Simulation summary

SevenNet-0 (machine-learned potential) predicts that Pd$_5$PtFeMn (Pmmm) has a V/N of 14.9 A^3/atom.

DFT-PBE gives PdMgF$_4$ (Cmmm) ((010) biaxial strain, ε = +2%) a V/N of 13.2 A^3/atom.

PET-OMat-S (machine-learned potential) predicts that hexagonal cesium cadmium bromide has a V/N of 37.6 A^3/atom. Measurements on CsCdBr3 (P63mc) find a volume of 34.87 Å³/atom (293 K, diffraction).

rigid-ion Morse (force field) predicts that ordered Mg$_{0.5}$Zn$_{0.5}$O (Pmm2) has a V/N of 11.9 A^3/atom.

PET-OMAD-S (machine-learned potential) gives Sn$_2$TiZrS$_8$ (C2/m) ((001) biaxial strain, ε = -2.4%) a V/N of 21.1 A^3/atom.

PET-OMat-S (machine-learned potential) gives ScLiAs$_2$O$_7$ (C2) a V/N of 13.0 A^3/atom.

PET-MAD-S 1.6 (machine-learned potential) gives Ru$_3$LaSi$_2$ (P6/mmm) a V/N of 16.7 A^3/atom. As measured, Ru3LaSi2 (P63/m) has a volume of 16.55 Å³/atom (diffraction).

MACE-MPA-0 (machine-learned potential) predicts that AgHoSe$_2$ (I4$_1$/amd) has a V/N of 24.8 A^3/atom.

PET-MAD-S 1.6 (machine-learned potential) gives PdTiSi$_2$ (Pmn2$_1$) (+2% strain applied along the [100] axis) a V/N of 14.3 A^3/atom.

CHGNet 0.3.0 (machine-learned potential) gives tetragonal palladium(II) fluoride a V/N of 13.8 A^3/atom. As measured, PdF2 (P42/mnm) has a volume of 13.64 Å³/atom (diffraction).

DFT-PBE predicts that Ru$_2$B$_3$C (Pmn2$_1$) has a V/N of 8.9 A^3/atom.

RPBE gives cubic perovskite NiTlF$_3$ a V/N of 14.8 A^3/atom.

PET-OMat-S (machine-learned potential) predicts that AlGa$_2$InAs$_4$ (Cm) (+0.75% strain applied along the [001] axis) has a V/N of 25.2 A^3/atom.

DFT-r2SCAN predicts that ordered Sc$_{0.5}$In$_{0.5}$N (Pna2$_1$) has a V/N of 15.0 A^3/atom.

PET-OMAD-S (machine-learned potential) gives Ti$_2$ZrHf$_3$N$_6$ (Pm) ((001) biaxial strain, ε = +0.75%) a V/N of 10.9 A^3/atom.

PBE+D3(BJ) predicts that 3R-niobium diselenide ((0001) biaxial strain, ε = -4.5%) has a V/N of 19.3 A^3/atom. Experiment gives unstrained NbSe2 (R3m) a volume of 21.62 Å³/atom (diffraction).

PET-OMAD-S (machine-learned potential) gives TlCsP$_2$S$_6$ (Imm2) a V/N of 26.9 A^3/atom.

DFT-PBE gives HfCr$_2$CN$_2$ (I4/mmm) (remark: not the ground state) a V/N of 10.3 A^3/atom.

DFT-PBEsol gives LaTi2SbO6 (Cm) a V/N of 12.3 A^3/atom.

r²SCAN+rVV10 gives Mo₄SSeTe₆ (P3m1, no. 156) a V/N of 24.0 A^3/atom.

rev-vdW-DF2 predicts that ReWS$_2$Se$_2$ (P$\bar{6}$m2) has a V/N of 19.5 A^3/atom.

PBE+U predicts that FeReVO₆ (P4₂nm) has a V/N of 11.3 A^3/atom.

DFT (LDA) predicts that SnPbAs$_2$ (R3m) has a V/N of 31.8 A^3/atom.

DFT (LDA) gives Ga2AlP3 (P3m1) a V/N of 19.8 A^3/atom.

DFT-PBEsol gives Ni$_3$CoGe$_2$Si$_2$ (Pm) (+0.5% strain applied along the [001] axis) a V/N of 12.4 A^3/atom.

MACE-MPA-0 (machine-learned potential) gives Hf$_3$O (P312) a V/N of 17.3 A^3/atom.

DFT-r2SCAN predicts that In$_6$Au$_6$Zr$_3$Hf (I$\bar{4}$2m) has a V/N of 20.0 A^3/atom.

DFT-PBEsol predicts that WFeBa$_2$O$_6$ double perovskite (Fm$\bar{3}$m) has a V/N of 13.0 A^3/atom. As measured, WFeBa2O6 (Fm-3m) has a volume of 13.46 Å³/atom (diffraction).

DFT-PBEsol predicts that delafossite copper indium oxide (R$\bar{3}$m) ((11$\bar{2}$0) biaxial strain, ε = +0.75%) has a V/N of 13.7 A^3/atom. In experiments on unstrained CuInO2 (R-3m), the volume is 13.60 Å³/atom (diffraction).

DFT-PBEsol gives B$_2$NP (P3m1) (-0.5% strain applied along the [1$\bar{1}$00] axis) a V/N of 8.7 A^3/atom.

BLYP gives SnInAg$_6$ (P4/mmm) a V/N of 21.1 A^3/atom.

rev-vdW-DF2 gives MoTaS$_2$Se$_2$ (P$\bar{6}$m2) ((0001) biaxial strain, ε = +2.4%) a V/N of 20.8 A^3/atom.